[GFN1-xTB (tight binding)] ordered GaSb0.25As0.75 (No. 215): Voigt–Reuss–Hill shear modulus = 21.73 GPa, aggregate Young's modulus Y (VRH) = 57.83 GPa, elastic stiffness constant C11 = 79.48 GPa, elastic stiffness constant C12 = 45.66 GPa, elastic stiffness constant C44 = 25.70 GPa, Voigt-Reuss-Hill Poisson ratio ν_VRH = 0.331
[PET-OMAD-S (machine-learned potential)] KYAg10 (P6/mmm): lowest optical-branch frequency at the BZ center (negative for an imaginary mode) = 19.60 1/cm
[GGA-PBEsol] MnP-type NiGe: average volume per atom = 13 Å3/atom [experiment: volume 13.40 Å³/atom (diffraction)]
[BLYP] HfTi2SrO6 (No. 155): net spin moment = 0.2 Bohr magnetons per atom
[PBE+D3(BJ)] ordered WS0.25Se1.75 (No. 156), +2.4% biaxial strain in the (0001) plane: cell parameter a = 3.342 Å, lattice parameter c = 25.19 Å, theoretical density = 8.995 g cm⁻³, average nearest-neighbor distance = 2.531 Å, minimum distance from Se to its nearest neighbors = 2.547 Å, maximum distance from Se to its first-shell neighbors = 2.556 Å
[r²SCAN] SrCaSi (Pnma), +2% biaxial strain in the (001) plane: calculated electronic band gap = 0.7 eV
[GGA-PBE] fluorite-type Sn2Pt: average volume per atom = 23 Å3/atom [experiment: volume 22.25 Å³/atom (diffraction)]
[GFN1-xTB (tight binding)] GeSi3C6 (R3m), at 8 GPa: density of states N(E) averaged over approximately EF ± 0.2 eV = 0.165 states/eV per atom
[LDA] MgNaAs (No. 129), -1% uniaxial strain along [100]: calculated electronic band gap = 1.0 eV
[GGA-PBEsol] FeNiTe2 (P-3m1): average volume per atom = 17 Å3/atom
[GGA-PBEsol] CdTl2GeTe4 (No. 121), -1% uniaxial strain along [001]: average volume per atom = 30 Å3/atom [experiment: unstrained CdTl2GeTe4 (I-42m): volume 31.08 Å³/atom (175 K, diffraction)]
[GGA-PBE] PtTiSiGe (No. 31), +3% uniaxial strain along [100], other dimensions held: calculated electronic band gap = 0.0 eV
[GGA-PBEsol] AlGa2PAs2 (No. 119): formation enthalpy = -0.4 eV atom⁻¹
[r²SCAN] TiSn3S4Se4 (Cm), +3% uniaxial strain along [100], other dimensions held: average nearest-neighbor distance = 2.558 Å, minimum distance from Ti to its nearest neighbors = 2.397 Å, maximum distance from Ti to its first-shell neighbors = 2.707 Å
[r²SCAN] MoSe2, freestanding sheet, +1.5% biaxial strain in its plane: electron work function = 5.5 eV
[GGA-PBEsol] Ru2ZrBa3O9 (No. 194): cell parameter a = 5.759 Å, lattice parameter c = 14.24 Å, theoretical density = 6.894 g cm⁻³, average nearest-neighbor distance = 2.166 Å, minimum distance from O to its nearest neighbors = 1.981 Å, maximum distance from O to its first-shell neighbors = 2.075 Å [experiment: a = 5.783, c = 14.251 Å (diffraction)]
[HSE06@PBE] ordered GaTe0.5Se0.5 (No. 187), -3% biaxial strain in the (0001) plane: calculated min. direct gap = 1.278 eV [experiment: GaTe0.5Se0.5 (alloy, monoclinic, C2/m): band gap 1.8 eV (nanostructure, photoluminescence)]
[SevenNet-l3i5 (machine-learned potential)] B2 IrAl: average volume per atom = 14 Å3/atom
[LDA (VWN)] MnV2Si (No. 225): density of states N(E) averaged over approximately EF ± 0.2 eV = 1.379 states/eV per atom, ⟨vF⟩ = 2.310 10⁵ m/s, spin polarization ratio near the Fermi energy = 32.88 %, largest on-site spin moment = 0.543 μ_B
[GGA-PBEsol] ordered Sn0.25Si0.75O2 (No. 10): average volume per atom = 9 Å3/atom
[GGA-PBE] cubic perovskite TaAgO3, -3% biaxial strain in the (001) plane: hole eff. mass (directional harmonic avg.) = 0.826 m_0
[GGA-PBE] In4NP2As (No. 160): formation enthalpy = 0.0 eV atom⁻¹
[PW91] MoZrN2 (No. 174): average volume per atom = 12 Å3/atom
[r²SCAN] CuNa2LiSe2 (No. 187), +0.5% biaxial strain in the (0001) plane: strain energy per atom = 0.380 meV/atom, average in-plane stress (tensile positive) = 0.606 GPa